Computed values

Task: estimate the HSEsol result for Mg12Zn12In2Te13Se13 (R3).
Answer: computed E$_{gap}$ 1.22 eV

Q: What does r2SCAN+rVV10 give for NaTmZrSe$_4$ (P2/c) (elements: metals)?
A: The minimum site-exchange energy of two unlike atoms is 0.10 eV.

Task: estimate the r2SCAN+rVV10 result for the Pt$_2$ZnAl(114) surface (I4/mmm).
Answer: surface formation energy 1.80 J/m^2

Task: estimate the HSE06 hybrid DFT result for SrAl$_2$Te$_4$ (I422).
Answer: valence band complexity factor N$_v$*K* from HSE06 1.5, smallest eigenvalue of the HSE06 hole effective mass tensor 0.25 m_e, HSE06-calculated hole mass m$_h$ along the highest-mass direction 1.24 m_e, minimum vertical separation between the two highest valence bands near the VBM (HSE06) 0.17 eV, assured hole Fermi surface complexity factor (HSE06) 1.5 and assured HSE06 hole DOS effective mass 0.70 m_e

Task: estimate the r2SCAN+rVV10 result for the HfZrO$_4$(102) surface (P-4m2).
Answer: surface formation energy 1.57 J/m^2

Task: estimate the HSE06 hybrid DFT result for Li5CuS3 (Imm2).
Answer: magnetic moment per atom 0.00 Bohr magnetons per atom

Task: estimate the r2SCAN meta-GGA result for NaZr$_6$C$_2$ (R-3m) (remark: the magnetic order is undecided).
Answer: maximum local magnetic moment 0.13 μ_B and absolute spin polarisation at the Fermi level 10 %

Q: What does GGA-PBEsol give for Ca$_3$MnN$_3$ (P6$_3$/m) (compare: structure)?
A: The volume V from the PBE functional revised for solids (PBEsol) is 15.49 Å^3/atom, the PBEsol formation energy is -0.947 eV/atom and the maximum atomic moment m$_{max}$ at the PBEsol level is 1.10 μ_B.

Task: estimate the r2SCAN+rVV10 result for CuAlSiTe4 (I-4).
Answer: cell volume per atom 28.5 Å^3/atom

Task: estimate the HSE06 hybrid DFT result for Na$_3$LiMo$_6$Se$_8$ (P1).
Answer: computed smallest valence-to-conduction band separation at the same k-point 2.00 eV and computed band-gap energy (incl. SOC) 1.90 eV

Q: What does r2SCAN meta-GGA give for chalcopyrite BeSnP$_2$?
A: The hydrogenic donor ionization energy E$_D$ is 44.7 meV, the orbit radius of a donor electron in the hydrogenic model is 13.1 Å and the static dielectric constant for point-charge screening is 11.7.

Q: What does r2SCAN meta-GGA give for NbAs (I4$_1$md)?
A: The calculated density is 7.92 g/cm3, the E$_{hull}$ (compound itself excluded from the hull) is -107 meV atom⁻¹, the cohesive energy of the solid is 5.44 eV/atom and the total DOS at the Fermi energy is 0.06 per eV per atom.
In experiments on it, the density is 7.93 g/cm³ (tetragonal).

Q: What does r2SCANh give for Ba$_6$SrCuSn$_8$O$_{24}$ (Pmm2)?
A: The formation energy is -2.29 eV/atom.

Q: What does r2SCAN meta-GGA give for VCuSi (P4/nmm)?
A: The formation energy is -0.32 eV/atom.

Task: estimate the r2SCAN meta-GGA result for Sc$_2$Ta$_3$Hg$_2$C$_4$ (R-3m).
Answer: cell volume per atom 14.2 Å^3/atom

Q: What does r2SCAN+rVV10 give for Mo2O3(AsO4)2 (P4/n)?
A: The cell volume per atom is 14.7 Å^3/atom.

Q: What does r2SCAN meta-GGA give for the (102) surface of Sr5Ge3 (I4/mcm)?
A: The surface formation energy is 0.66 J/m^2.

Q: What does r2SCAN meta-GGA give for the SrThB$_4$C$_2$(0001) surface (R-3m)?
A: The surface formation energy is 1.12 J/m^2.

Task: estimate the r2SCAN meta-GGA result for the LaBi$_2$Cu$_3$O$_3$S$_3$(101) surface (Pmmn) (remark: perhaps lowered by a distortion).
Answer: surface formation energy 0.68 J/m^2

Task: estimate the r2SCAN meta-GGA result for (H3O)3Cd3(HCl)3I6ClF2 (Cm).
Answer: formation energy -0.92 eV/atom

Task: estimate the r2SCAN+rVV10 result for the YCuS$_2$(100) surface (Pnma).
Answer: surface formation energy 0.81 J/m^2

Task: estimate the r2SCAN meta-GGA result for the La$_3$Al$_5$SiO$_{14}$(12-31) surface (P3).
Answer: surface formation energy 1.32 J/m^2

Task: estimate the r2SCAN meta-GGA result for a neutral Cu vacancy in Ni4Cu4GaAl7 (P4mm).
Answer: vacancy-induced Δμ$_{tot}$ 0.00 μ_B

Q: What does r2SCANh give for NbPtAl (F-43m)?
A: The computed smallest valence-to-conduction band separation at the same k-point is 0.73 eV, the computed band-gap energy (incl. SOC) is 0.54 eV, the calculated density is 9.54 g/cm3 and the E$_{hull}$ (compound itself excluded from the hull) is 11 meV atom⁻¹.

Task: estimate the r2SCAN+U result for CoSc$_2$O$_4$ (Fd-3m).
Answer: cell volume per atom 11.9 Å^3/atom

Task: estimate the r2SCAN+rVV10 result for Mg8Hg6AlRuTe16 (Cm).
Answer: calculated density 5.56 g/cm3, E$_{hull}$ (compound itself excluded from the hull) 103 meV atom⁻¹ and cohesive energy of the solid 2.71 eV/atom

Task: estimate the HSE06 hybrid DFT result for AgBi$_{16}$Zr$_{15}$O$_{56}$ (P1).
Answer: computed E$_{gap}$ 1.48 eV

Q: What does r2SCAN+rVV10 give for Pb$_2$WMoO$_8$ (I-4)?
A: The calculated density is 7.72 g/cm3, the E$_{hull}$ (compound itself excluded from the hull) is 0 meV atom⁻¹ and the cohesive energy of the solid is 5.67 eV/atom.
In the lab, PbMo0.5W0.5O4 (alloy, tungstenian wulfenite (chillagite), I41/a) shows a density of 7.5 g/cm³ (single crystal, natural mineral, specific gravity, W:Mo about 1:1).

Task: estimate the r2SCAN+U result for Ruddlesden–Popper Sr$_3$Fe$_2$O$_5$F$_2$.
Answer: calculated density 5.05 g/cm3 and E$_{hull}$ (compound itself excluded from the hull) 19 meV atom⁻¹

Q: What does HSE06 hybrid DFT give for Sc$_2$Ge$_3$Cl$_{12}$ (P31m)?
A: The computed E$_{gap}$ is 3.73 eV.

Q: What does band alignment (HSE06, as a correction to r2SCAN+rVV10) give for the (010) surface of RbTlPdI4 (Pmmm) (against: TiO2) (remark: about 0.5 eV less on a face of like energy)?
A: The HSE06 conduction band minimum of the most stable surface referenced to the rutile TiO$_2$ CBM is 0.93 eV.

Task: estimate the r2SCAN meta-GGA result for scheelite-type SrMoO$_4$ (I4$_1$/a).
Answer: cell volume per atom 14.6 Å^3/atom
Experimentally, it has a volume of 14.71 Å³/atom (diffraction).